Computed values

Q: What does rVV10 give for a neutral Cu interstitial in BaThBr6 (Pmma) (32-atom cell, from the pure elements) (remark: doubtful: this method may have relaxed the cell to another structure than the given one)?
A: The defect formation enthalpy ΔH_f is 2.03 eV.

Q: What does HSE06@PBE give for orthorhombic BaSrF₂Cl₂ (#74)?
A: The theoretical max. energy gap near E_F is 7.105 eV and the theoretical HOMO-LUMO energy gap ΔE_HL is 7.105 eV.

Task: estimate the PBE result for the (100) surface of monoclinic ZrTiO₄ (#5) (4.9 Å film).
Answer: theoretical energy band gap 3.88 eV
When bulk ZrTiO4 (alloy, Pbcn) is measured, the band gap is 3.65 eV (diffuse reflectance at room temperature).

Q: What does PBEsol give for the (100) surface of orthorhombic Si₂CGe (#31) (5.1 Å film)?
A: The average nearest-neighbor distance ⟨d_NN⟩ is 1.996 Å, the distance between the top and bottom atomic planes of the slab is 4.669 Å and the shortest interatomic distance is 1.820 Å.

Q: What does PBE give for the (001) surface of rock-salt InN (Fm-3m) (18.6 Å film)?
A: The theoretical energy band gap is 0.00 eV.
As measured, bulk InN (P63mc) has a band gap of 0.7 eV (approximate).

Task: estimate the TPSS result for wurtzite AlSb (#186).
Answer: theoretical energy band gap 1.10 eV
Experimentally, AlSb (phase not stated) has a band gap of 1.6 eV (indirect, conduction minimum near X).

Task: estimate the PBEsol result for orthorhombic PtGe.
Answer: DOS within ~0.4 eV of E_F 0.267 states/eV per atom

Task: estimate the PET-OMat-S (machine-learned potential) result for a V_Nb (q = 0) center in A15 Nb₃Ge (32-atom cell, Ge-rich).
Answer: defect formation enthalpy ΔH_f 1.54 eV

Task: estimate the HSEsol result for Hf2ZrTiS2Se6 (Cm).
Answer: theoretical energy band gap 0.50 eV

Task: estimate the PBE+D3(BJ) result for a neutral S-on-Mo antisite in WMoS2Se2 (P3m1) (24-atom cell, from the pure elements).
Answer: defect formation enthalpy ΔH_f 5.56 eV

Task: estimate the PBEsol+D3(BJ) result for Ca4Te3Se (Pm-3m).
Answer: direction-averaged hole mass m_h (harmonic mean) 0.296 m_e, Voigt–Reuss–Hill shear modulus 30.75 GPa, Hill-averaged Young's modulus 76.28 GPa, highest Gamma-point phonon wavenumber of the calculated cell 212.1 cm⁻¹, ΔE_mix vs. Fm3̄m CaSe and Fm3̄m CaTe 34.62 meV/atom and Hill-averaged Poisson ratio 0.240

Q: What does vdW-DF-cx give for a Mo_Se (q = 0) center (next to 3 W) in hexagonal WMoSe₄ (#187) (24-atom cell, from the pure elements) (remark: doubtful: it includes the strain energy of another functional's geometry)?
A: The defect formation enthalpy ΔH_f is 5.00 eV.

Task: estimate the HSE06@PBE result for a neutral O vacancy in Cd2ZrO4 (Fd-3m) (28-atom cell).
Answer: theoretical max. energy gap near E_F 2.368 eV and theoretical HOMO-LUMO energy gap ΔE_HL 2.368 eV

Task: estimate the PBE result for the (112̄0) surface of rhombohedral FePd (#166) (9.5 Å film).
Answer: surface energy γ 1.66 J/m2

Q: What does PET-OMat-S (machine-learned potential) give for rhombohedral Mg₄ZnCd₃Te₈ (#160)?
A: The atomic volume is 34.5 Å^3/atom.

Task: estimate the PBEsol result for the (112̄0) surface of rhombohedral In₅P₂AsSb₂ (#160) (8.7 Å film).
Answer: theoretical energy band gap 0.89 eV

Task: estimate the LDA result for a 2D form of monoclinic TaSnSe₄ (#10) (3 layers).
Answer: cleavage energy E_cl 0.36 J/m2

Q: What does LDA give for the (0001) surface of hexagonal GeO₂ (7.7 Å film)?
A: The E_vac − E_CBM is 6.01 eV.

Q: What does r2SCAN give for wurtzite MgO (#186)?
A: The unit cell dimension a is 3.285 Å and the c lattice constant is 5.022 Å.

Task: estimate the PBEsol result for the (11-20) surface of HfOTe (P3m1) (5.3 Å film).
Answer: theoretical energy band gap 1.07 eV

Q: What does PBEsol+D3(BJ) give for In4AlGa3As4Sb4 (R3m) (remark: doubtful: it includes the strain energy of another functional's geometry)?
A: The ΔE_mix vs. R3m InGaAsSb and R3m InAlAsSb is 0.600 meV/atom.

Q: What does SevenNet-0 (machine-learned potential) give for an Al_Ti (q = 0) center in orthorhombic TiAl₄ (#71) (35-atom cell, Al-rich)?
A: The defect formation enthalpy ΔH_f is -0.59 eV.

Q: What does LDA give for trigonal Cd₃Zn₃S₄Se₂ (#156)?
A: The formation energy is -0.70 eV per atom.

Q: What does PBEsol give for the (100) surface of PtNiSi2 (Pmn21) (5.3 Å film)?
A: The workfunction is 4.59 eV.

Q: What does PBE give for the (11-20) surface of CdPbSeTe (P3m1) (4.6 Å film)?
A: The theoretical energy band gap is 1.93 eV.

Task: estimate the PBEsol result for the (010) surface of orthorhombic TaWO₄ (#65) (10.7 Å film) (remark: doubtful: it includes the strain energy of another functional's geometry).
Answer: surface energy γ 1.54 J/m2

Task: estimate the PBEsol result for a N_O center (site 3 of 3) in orthorhombic TiRu₃O₈ (#65) (1 in 16).
Answer: substitution energy E_sub 1.75 eV

Task: estimate the PBE result for the (110) surface of orthorhombic IrNi₂Cu (#47) (6.4 Å film).
Answer: DOS within ~0.2 eV of E_F 1.555 states/eV per atom, spin polarisation of the electronic states near the Fermi level -24.40 % and maximum spin magnetic moment on a single atom 0.709 μB

Task: estimate the RPBE result for a V_Si (q = 0) center in tetragonal SiO₂ (#82) (36-atom cell, O-rich) (remark: doubtful: it includes the strain energy of another functional's geometry).
Answer: defect formation enthalpy ΔH_f 5.27 eV

Q: What does PBEsol give for the (112̄0) surface of trigonal Cd₂AsBr (#156) (8.9 Å film)?
A: The average nearest-neighbor distance ⟨d_NN⟩ is 2.582 Å, the distance between the top and bottom atomic planes of the slab is 7.703 Å and the shortest interatomic distance is 2.504 Å.

Q: What does PBEsol give for the (110) surface of CrCoCu (Imm2) (10.1 Å film) (remark: doubtful)?
A: The DOS within ~0.2 eV of E_F is 1.021 states/eV per atom.

Q: What does r2SCAN give for the (100) surface of PbSrNb2O6 (I-42m) (8.6 Å film)?
A: The workfunction is 3.27 eV.